We ran DFT-r2SCAN on orthorhombic Ni2CuSn in Amm2, no. 38 (under an applied pressure of 3 GPa) and found that its electronic DOS in a window of about ±0.2 eV centered on the Fermi energy is 0.566 states/eV per atom. When cubic InWO3 in Pm-3m, no. 221 (+1.5% [001] uniaxial strain, lateral dimensions fixed) is calculated with LAK (remark: doubtful), the electronic DOS in a window of about ±0.2 eV centered on the Fermi energy is 0.238 states/eV per atom. When cubic BaAl2 in Fd-3m, no. 227 is calculated with DFT (LDA), the electronic DOS in a window of about ±0.2 eV centered on the Fermi energy is 0.561 states/eV per atom. When hexagonal NbGa2 in P6/mmm, no. 191 is calculated with DFT (LDA), the electronic DOS in a window of about ±0.2 eV centered on the Fermi energy is 0.487 states/eV per atom and the mean Fermi velocity ⟨v_F⟩ is 4.738 10⁵ m/s. We ran DFT (LDA) on tetragonal MnCuZnAl in P4mm, no. 99 (under an applied pressure of 8 GPa) and found that its electronic DOS in a window of about ±0.2 eV centered on the Fermi energy is 0.440 states/eV per atom, its mean Fermi velocity ⟨v_F⟩ is 4.209 10⁵ m/s, its spin polarization near the Fermi level is -26.45 % and its maximum site-projected spin moment is 2.154 Bohr magnetons. We ran rSCAN on tetragonal MnFe2Ni3 in P4/mmm, no. 123 ((001) plane strained biaxially by +1%) and found that its electronic DOS in a window of about ±0.2 eV centered on the Fermi energy is 0.538 states/eV per atom, its spin polarization near the Fermi level is -43.71 % and its maximum site-projected spin moment is 3.445 Bohr magnetons. When Ge5Si2C in P3m1 (+1% biaxial strain in the (0001) plane) is calculated with DFT (LDA), the electronic DOS in a window of about ±0.2 eV centered on the Fermi energy is 0.079 states/eV per atom, the energy relative to the unstrained structure is 2.177 meV/atom and the avg. in-plane stress (+ = tension) is 1.958 GPa. We ran DFT-PBEsol on tetragonal ordered PdGe0.5Si0.5 in P4mm, no. 99 (shear strain of +1.5% between the [110] and [001] directions) and found that its electronic DOS in a window of about ±0.2 eV centered on the Fermi energy is 0.244 states/eV per atom, its mean Fermi velocity ⟨v_F⟩ is 7.361 10⁵ m/s, its energy relative to the unstrained structure is 0.788 meV/atom and its τ_shear is 1.124 GPa. We ran r2SCAN+rVV10 on orthorhombic TiMo3Ru4 in Cmmm, no. 65 and found that its electronic DOS in a window of about ±0.2 eV centered on the Fermi energy is 0.586 states/eV per atom. When LaRu2Si2 in I4/mmm is calculated with DFT-r2SCAN, the electronic DOS in a window of about ±0.2 eV centered on the Fermi energy is 0.413 states/eV per atom. We ran DFT (LDA) on hexagonal GdAgGe in P-62m, no. 189 and found that its electronic DOS in a window of about ±0.2 eV centered on the Fermi energy is 0.180 states/eV per atom, its spin polarization near the Fermi level is -15.81 % and its maximum site-projected spin moment is 6.934 Bohr magnetons. When Li2AuSn in F-43m is calculated with revTPSS, the electronic DOS in a window of about ±0.2 eV centered on the Fermi energy is 0.250 states/eV per atom and the mean Fermi velocity ⟨v_F⟩ is 10.69 10⁵ m/s. When trigonal SnTi3C2Ge2 in P3m1, no. 156 is calculated with SCAN, the electronic DOS in a window of about ±0.2 eV centered on the Fermi energy is 0.422 states/eV per atom. When Ta2Ru2RhCo3 in C2/m is calculated with DFT-r2SCAN, the electronic DOS in a window of about ±0.2 eV centered on the Fermi energy is 0.855 states/eV per atom. We ran MS2 on GaAl2 in Immm and found that its electronic DOS in a window of about ±0.2 eV centered on the Fermi energy is 0.391 states/eV per atom and its mean Fermi velocity ⟨v_F⟩ is 13.67 10⁵ m/s. We ran DFT-PBEsol on orthorhombic ordered Hf0.5Zr0.5N in Pmmn, no. 59 and found that its electronic DOS in a window of about ±0.2 eV centered on the Fermi energy is 0.265 states/eV per atom. We ran DFT-r2SCAN on face-centered cubic cobalt metal ([111] axis strained uniaxially by +1%) and found that its electronic DOS in a window of about ±0.2 eV centered on the Fermi energy is 0.651 states/eV per atom, its mean Fermi velocity ⟨v_F⟩ is 5.518 10⁵ m/s, its spin polarization near the Fermi level is -61.69 % and its maximum site-projected spin moment is 2.019 Bohr magnetons. In experiments on Co (cubic close-packed (fcc), nanocrystalline, Fm-3m), the ordered moment is 1.8 μB (film, 21.6 nm, for Co, 300 K, SQUID magnetometry). We ran DFT-PBE on cubic Be4PdZn in F-43m, no. 216 (keeping the Be4CuZn lattice) and found that its electronic DOS in a window of about ±0.2 eV centered on the Fermi energy is 0.165 states/eV per atom. We ran DFT (LDA) on NiSbTe4 in P2/m (-0.8% biaxial strain in the (010) plane) and found that its electronic DOS in a window of about ±0.2 eV centered on the Fermi energy is 0.593 states/eV per atom, its energy relative to the unstrained structure is 1.050 meV/atom and its avg. in-plane stress (+ = tension) is -0.835 GPa. We ran DFT-PBEsol on B2 AuMg in Pm-3m, no. 221 and found that its electronic DOS in a window of about ±0.2 eV centered on the Fermi energy is 0.271 states/eV per atom, its mean Fermi velocity ⟨v_F⟩ is 13.04 10⁵ m/s, its free-carrier plasma energy averaged over all directions is 8.827 eV and its orientation-averaged ρλ product is 8.766 10⁻¹⁶ Ω m². We ran DFT-PBEsol on rhombohedral CoNiO2 in R-3m, no. 166 and found that its electronic DOS in a window of about ±0.2 eV centered on the Fermi energy is 0.606 states/eV per atom, its mean Fermi velocity ⟨v_F⟩ is 1.438 10⁵ m/s, its spin polarization near the Fermi level is -99.14 % and its maximum site-projected spin moment is 2.304 Bohr magnetons. When orthorhombic AuCuSn8 in C222, no. 21 ([010] axis strained uniaxially by +0.5%) is calculated with PBE+D3(BJ), the electronic DOS in a window of about ±0.2 eV centered on the Fermi energy is 0.433 states/eV per atom, the energy relative to the unstrained structure is 0.076 meV/atom and the axial stress under uniaxial loading (tensile positive) is 0.267 GPa. When TiAl in P-6m2 (+2% biaxial strain in the (0001) plane) is calculated with DFT-PBEsol, the electronic DOS in a window of about ±0.2 eV centered on the Fermi energy is 1.337 states/eV per atom, the mean Fermi velocity ⟨v_F⟩ is 2.843 10⁵ m/s, the energy relative to the unstrained structure is 7.806 meV/atom and the avg. in-plane stress (+ = tension) is 3.659 GPa. We ran DFT-r2SCAN on B1 lutetium monotelluride and found that its electronic DOS in a window of about ±0.2 eV centered on the Fermi energy is 0.534 states/eV per atom and its mean Fermi velocity ⟨v_F⟩ is 8.433 10⁵ m/s. We ran DFT-r2SCAN on monoclinic Fe3Ni2 in C2/m, no. 12 ([001] axis strained uniaxially by -2.25%) and found that its electronic DOS in a window of about ±0.2 eV centered on the Fermi energy is 0.801 states/eV per atom, its spin polarization near the Fermi level is -67.50 %, its maximum site-projected spin moment is 2.867 Bohr magnetons, its energy relative to the unstrained structure is 7.015 meV/atom and its axial stress under uniaxial loading (tensile positive) is -9.155 GPa. Measurements on unstrained Fe0.6Ni0.4 (alloy, Fm-3m) find an ordered moment of 2.44 μB (polycrystal, for Fe, 298 K, disordered, neutron scattering). When tetragonal PbSi4 in I-4m2, no. 119 is calculated with DFT (LDA), the electronic DOS in a window of about ±0.2 eV centered on the Fermi energy is 0.087 states/eV per atom. We ran PBE+U on a sheet of FeCrO4 (+3% uniaxial strain in its plane, at right angles to a shortest lattice vector, other dimensions held) and found that its electronic DOS in a window of about ±0.2 eV centered on the Fermi energy is 0.077 states/eV per atom, its spin polarization near the Fermi level is 100 % and its maximum site-projected spin moment is 3.505 Bohr magnetons. When tetragonal V6PtPd in P4/mmm, no. 123 is calculated with DFT-r2SCAN, the electronic DOS in a window of about ±0.2 eV centered on the Fermi energy is 1.175 states/eV per atom. When hexagonal ZrNbN2 in P-6m2, no. 187 ([11-20] axis strained uniaxially by +4.5%) is calculated with DFT (LDA), the electronic DOS in a window of about ±0.2 eV centered on the Fermi energy is 0.418 states/eV per atom, the mean Fermi velocity ⟨v_F⟩ is 4.375 10⁵ m/s, the energy relative to the unstrained structure is 29.82 meV/atom and the axial stress under uniaxial loading (tensile positive) is 18.90 GPa. We ran DFT-PBE on Heusler TiFe2Sn ((001) plane strained biaxially by +1%) (remark: doubtful) and found that its electronic DOS in a window of about ±0.2 eV centered on the Fermi energy is 0.141 states/eV per atom. When PtCoSi in F-43m is calculated with LAK, the electronic DOS in a window of about ±0.2 eV centered on the Fermi energy is 0.416 states/eV per atom and the mean Fermi velocity ⟨v_F⟩ is 6.997 10⁵ m/s. When L12 Ni3Ge is calculated with optB88-vdW, the electronic DOS in a window of about ±0.2 eV centered on the Fermi energy is 0.611 states/eV per atom and the mean Fermi velocity ⟨v_F⟩ is 1.395 10⁵ m/s.